Computed values

At the GGA-PBEsol level, rhombohedral PbZn3Se4 (lead zinc selenide) (space group #160) shows an E_f of -0.5 eV per atom. At the GGA-PBEsol level, cubic CoNi3Se4 (cobalt nickel selenide) (space group #215) (-1% biaxial strain in the (110) plane) shows an average volume per atom of 18 A^3/atom. At the HSE level, monoclinic Fr3YLu2S6 (francium yttrium lutetium sulfide) (space group #12) shows an average volume per atom of 29 A^3/atom. At the WC level, rhombohedral BaCaBiBr (barium calcium bismuth bromide) (space group #166) (-1.5% uniaxial strain along [1-100]) shows a hole effective mass (harmonic mean over directions) of 1.211 m0. At the r²SCAN+SOC level, monoclinic Al2 As2 In1 Sb1 (space group #8) shows an average volume per atom of 27 A^3/atom. At the r²SCAN level, pilsenite (Bi4Te3) (space group R-3m) shows an average volume per atom of 36 A^3/atom. When Bi4Te3 (R-3m) is measured, the volume is 34.22 Å³/atom (diffraction). According to vdW-DF2, Ta3Si (space group I-4) has an electronic density of states near the Fermi level (within about 0.4 eV) of 0.703 states/eV per atom. At the Stillinger-Weber (force field) level, orthorhombic ordered Zn0.5Cd0.5S0.25Se0.25Te0.5 (space group #38) (-2.4% biaxial strain in the (001) plane) shows an elastic strain energy of 8.714 meV per atom and a mean in-plane stress σ_∥ (positive = tensile) of -2.248 GPa. According to LAK, orthorhombic Au2 Pb1 Se4 Si1 (space group #23) has an E_f of -0.4 eV per atom. According to HSE, trigonal SnC (tin carbide) (space group #156) has a CBM effective mass of 0.12 m0. At the r²SCAN level, Ba2SrIrS6 (space group Fm-3m) (remark: doubtful: a missing or small moment may come from starting with too little spin, or none) shows an electronic density of states near the Fermi level (within about 0.2 eV) of 1.349 states/eV per atom. At the PET-OMat-S (machine-learned potential) level, shandite Co3Sn2S2 (-1.5% biaxial strain in the (10-10) plane) shows an elastic strain energy of 4.459 meV per atom and a mean in-plane stress σ_∥ (positive = tensile) of -3.111 GPa. According to MS-PBEl, hexagonal La-Ag-Al compound LaAg3Al2 (space group #191) has an electronic density of states near the Fermi level (within about 0.2 eV) of 0.527 states/eV per atom. At the PET-OMAD-S (machine-learned potential) level, Au4Ge (space group I4/m) shows an E_f of 0.0 eV per atom. According to r²SCAN, polar orthorhombic HfO2 (space group #29) (-1.5% uniaxial strain along [001]) has a hole effective mass (harmonic mean over directions) of 1.952 m0, an elastic strain energy of 2.773 meV per atom and a stress along the uniaxial loading direction (positive for tension) of -5.278 GPa. At the MS0 level, NaGaW2O8 (space group P-3m1) shows an E_onset (α = 10 μm⁻¹) of 5.102 eV, an optical reflectance for 589 nm light of 10.83 %, a 589 nm refractive index of 1.981, an extinction coefficient k at 589 nm of 0.000, a 193 nm refractive index of 1.962 and an extinction coefficient k at 193 nm of 1.052. At the WC level, orthorhombic Al1 Bi3 Ga3 P1 (space group #25) (remark: doubtful: it includes the strain energy of another functional's geometry) shows an E_f of 0.0 eV per atom. At the LDA level, cubic ZnCoAl4O8 (zinc cobalt aluminum oxide) (space group #216) shows a highest spin moment of any atom of 2.328 Bohr magnetons. According to r²SCAN, tetragonal Ca2 Cl1 Fe1 O3 (space group #129) (+2% biaxial strain in the (001) plane, other dimensions held) has a ⟨d_NN⟩ of 2.195 Å, a minimum first-shell distance around O of 1.874 Å and a largest O–ligand distance in the first coordination shell of 1.982 Å. At the r²SCAN level, tetragonal Y-Au-Li compound YAu4Li2 (space group #139) shows an electronic density of states near the Fermi level (within about 0.2 eV) of 0.438 states/eV per atom. According to Stillinger-Weber (force field), monoclinic ordered ZnTe0.25S0.25Se0.5 (space group #8) (+2.4% uniaxial strain along [010]) has an average volume per atom of 24 A^3/atom. At the WC level, orthorhombic ordered Ta0.5Nb0.5O2 (space group #31) (remark: doubtful: it includes the strain energy of another functional's geometry) shows an E_f of -2.6 eV per atom. According to PBEsol+DMFT, orthorhombic Cr1 O1 P1 Si1 (space group #26) (remark: not the ground state) has a largest paramagnetic-state d-shell local moment at long times of 4.659 Bohr magnetons and a maximum short-time (τ = 0) d-shell moment of 4.698 Bohr magnetons. At the r²SCAN level, Mg4GaIn5 (space group P4/mmm) shows an average volume per atom of 23 A^3/atom. At the HSE level, tetragonal UFe4Si4 (uranium iron silicide) (space group #87) (remark: not the ground state) shows a magnetization M of 0.2 μ_B/atom. According to r²SCAN, Sc3Y2Ga2N7 (space group R3m) has a theoretical smallest direct gap of 1.445 eV. According to SOGGA11, C8H14O4 (space group P1) (at 1.5 GPa) (remark: doubtful) has a hole effective mass (harmonic mean over directions) of 4.791 m0. At the optB88-vdW level, tetragonal Mn-Sn compound MnSn2 (space group #140) (-1.2% biaxial strain in the (110) plane) shows a theoretical band gap of 0.0 eV. At the r²SCAN level, tetragonal ordered PbS0.4Se0.2Te0.4 (space group #107) (+3% biaxial strain in the (110) plane, other dimensions held) shows a theoretical band gap of 1.0 eV. At the PET-OMAD-S (machine-learned potential) level, trigonal Al1 Ba1 Ge1 H1 (space group #156) shows an average volume per atom of 21 A^3/atom. Experiment gives it a volume of 21.32 Å³/atom (300 K, diffraction). At the LDA level, L21 VFe2Al (-1% biaxial strain in the (001) plane) (remark: without LO-TO splitting) shows a highest Γ-point phonon frequency of 406 cm-1. According to N12, cubic VO (vanadium oxide) (space group #216) (remark: not the ground state; doubtful) has an average volume per atom of 11 A^3/atom. Measurements on VO (Fm-3m) find a volume of 8.57 Å³/atom (diffraction).